Simulation summary

[r2SCAN meta-GGA] MgSrGe (space group Pnma, #62): calculated band gap = 0.31 eV
[HSE06 hybrid DFT] TlGeAsO6 (space group P-31c): calculated band gap = 2.50 eV
[DD-r2SCANH with spin-orbit coupling] calcite-type gallium borate (space group R-3c, #167): calculated band gap = 7.92 eV
[r2SCAN+rVV10] BiPb2O2I2F (space group P4/nmm, #129): calculated band gap = 0.26 eV
[HSE06 hybrid DFT] SrSiO4H2 (space group Cc, #9): calculated band gap = 6.99 eV
[r2SCANh] Ta4ThLa18PoO42 (space group Cm, #8), ISPIN = 1: calculated band gap = 2.63 eV
[HSE06 hybrid DFT] arsenic dioxide (space group Pna21, #33): calculated band gap = 3.56 eV
[HSEsol] SnSr5Sb2 (space group Cmcm, #63): calculated band gap = 0.00 eV
[HSE06 hybrid DFT] NaMn11Ge11O36C (space group P1, #1): calculated band gap = 2.01 eV
[HSE06 hybrid DFT] CdAs2O6 (space group P-31m): calculated band gap = 4.32 eV
[r2SCAN+rVV10] AlFe6VTi2Si2 (space group Immm, #71): calculated band gap = 0.61 eV
[r2SCAN+rVV10] Co3O2(CO3) (space group Amm2): calculated band gap = 0.50 eV
[r2SCAN meta-GGA] ordered Ge0.5Si0.5 (space group P3112, #151): calculated band gap = 1.56 eV [experiment: Ge0.5Si0.5 (alloy, amorphous): optical gap 1.43 eV (film, hydrogenated a-Si,Ge:H, about 50 at.% Ge, magnetron sputtered, Tauc plot)]
[HSE06 hybrid DFT] ZnMg2O3 (space group Immm, #71): calculated band gap = 4.83 eV
[r2SCAN+rVV10] Sn6InCa7KTe7O42 (space group P3, #143): calculated band gap = 3.38 eV
[r2SCAN meta-GGA] WTa2Si (space group P42/nbc, #133): calculated band gap = 0.00 eV
[r2SCAN meta-GGA] LiSrOF (space group Pnma): calculated band gap = 4.61 eV
[r2SCAN+rVV10] CeBa2N2 (space group C2/m, #12): calculated band gap = 0.00 eV
[HSE06 hybrid DFT] Na4TeO5 (space group P-1): calculated band gap = 4.09 eV
[r2SCAN+rVV10] Ge3As2Te6 (space group R-3m, #166): calculated band gap = 0.22 eV
[r2SCAN meta-GGA] InPt2Ba2 (space group C2/c, #15): calculated band gap = 0.00 eV
[HSE06 hybrid DFT] TaBiCa2O6 (space group R3, #146): calculated band gap = 4.15 eV
[HSE06 hybrid DFT] Bi2Se2S (space group R-3m, #166): calculated band gap = 0.87 eV
[r2SCAN meta-GGA] MgSi7P2 (space group I-4m2, #119): calculated band gap = 0.39 eV
[HSE06+D3] silver iodide (space group I4/mmm, #139): calculated band gap = 1.53 eV [experiment: AgI (P63mc): band gap 2.8 eV]
[HSE06 hybrid DFT] Os2Pr2I (space group P63/mmc, #194) (remark: 4f levels left out): calculated band gap = 0.00 eV
[HSE06 hybrid DFT] Y2O4 (space group C2/m, #12): calculated band gap = 5.74 eV
[r2SCAN meta-GGA] RuAsSe (space group P21/c, #14): calculated band gap = 0.72 eV
[HSE06 hybrid DFT] GeO2 (space group I41/amd): calculated band gap = 4.56 eV [experiment: GeO2 (amorphous): optical gap 5.6 eV (absorption edge, fused glass)]
[HSE06 hybrid DFT] Al6AgO9 (space group P2/m, #10): calculated band gap = 0.00 eV
[r2SCAN meta-GGA] Co7Fe3 (space group P4/mmm, #123): calculated band gap = 0.00 eV
[r2SCAN+rVV10] Si2As2O7 (space group P-1, #2): calculated band gap = 4.55 eV